First-principles data

Task: estimate the SevenNet-l3i5 (machine-learned potential) result for HfZrTi₂Si₄ in Pm, #6.
Answer: incompressibility 146 GPa

Task: estimate the DFT (PBEsol) result for TeMoO₆ in P4mm, #99.
Answer: incompressibility 181 GPa

Task: estimate the r2SCAN meta-GGA result for B2 RuAl in Pm-3m.
Answer: incompressibility 222 GPa
In the lab, it shows a bulk modulus of 208 GPa (polycrystal, experimental column of Table 8).

Task: estimate the DFT (PBEsol) result for Li₂SiWO₆ in P4/m, #83.
Answer: incompressibility 188 GPa

Q: What does r2SCAN+D3(BJ)-ATM+SOC give for MoSTe in P6₃mc, #186?
A: The incompressibility is 49 GPa.

Q: What does DFT (PBEsol) give for ordered CuCl₀.₅Br₀.₅ in P3m1, #156?
A: The incompressibility is 57 GPa.

Q: What does MACE-MPA-0 (machine-learned potential) give for Au₃Pd₅Sn₈ in Pm, #6?
A: The incompressibility is 84 GPa.

Q: What does SevenNet-0+D3(BJ) (machine-learned potential) give for indium(II) telluride (InTe) in R3m, #160?
A: The incompressibility is 23 GPa.
In the lab, InTe (I4/mcm) shows a bulk modulus of 28.7 GPa (high-pressure diffraction).

Q: What does rev-vdW-DF2 give for β-gallium monoselenide in P6₃/mmc, #194?
A: The incompressibility is 29 GPa.
In experiments on GaSe (P-6m2), the bulk modulus is 28.6 GPa (the Reuss average, which is a lower bound, from measured elastic constants).

Task: estimate the PET-OMat-S (machine-learned potential) result for ScAlP₂ in R3m, #160.
Answer: incompressibility 67 GPa

Task: estimate the MACE-MPA-0 (machine-learned potential) result for FeIr₃Ni₂Si₃ in P3m1, #156.
Answer: incompressibility 202 GPa

Q: What does MACE-MPA-0 (machine-learned potential) give for ScZnInO₄ in R3m, #160?
A: The incompressibility is 135 GPa.